Volume, by material and method

K2MoO4 (C2/m): calculated: PBEsol 17.98 Å³/atom; HSE06 18.62 Å³/atom; r2SCAN 18.08 Å³/atom; PBE 19.13 Å³/atom; PET-OMAD-S (machine-learned potential) 17.99 Å³/atom | lab: 18.21 Å³/atom (diffraction)
Ba2V4Te3O18 (C2/c): calculated: PBEsol 14.93 Å³/atom; PBE0 15.66 Å³/atom; HSE06 15.69 Å³/atom; optB86b-vdW 14.93 Å³/atom; r2SCAN 15.3 Å³/atom | lab: 15.09 Å³/atom (293 K, diffraction)
Ba2AlH7 (C2/c): calculated: r²SCAN+rVV10 13.81 Å³/atom; r2SCAN 14.07 Å³/atom | lab: 14.09 Å³/atom (diffraction)
C30H30CoF6N6O2 (P-1): calculated: r²SCAN+rVV10 9.53 Å³/atom | lab: 10.44 Å³/atom (293 K, diffraction)
KNb5O13 (Pbcm): calculated: r2SCAN 13.57 Å³/atom | lab: 13.42 Å³/atom (150 K, diffraction)
UMn2 (Imma): calculated: PBEsol 13.65 Å³/atom; LDA 13.31 Å³/atom; r2SCAN 13.9 Å³/atom; SevenNet-0 (machine-learned potential) 14.28 Å³/atom | lab: 15.13 Å³/atom (diffraction)
RbOs2O6 (Fd-3m): calculated: PBE 14.77 Å³/atom; PBE0 14.3 Å³/atom; r2SCAN 14.36 Å³/atom; HSE06 14.32 Å³/atom; LDA 13.99 Å³/atom | lab: 14.37 Å³/atom (300 K, diffraction); 14.34 Å³/atom (2 K, diffraction)
Tl2Sn2S5 (C2/c): calculated: PBE 27.8 Å³/atom; r²SCAN+rVV10 25.96 Å³/atom; r2SCAN 26.77 Å³/atom | lab: 25.97 Å³/atom (diffraction)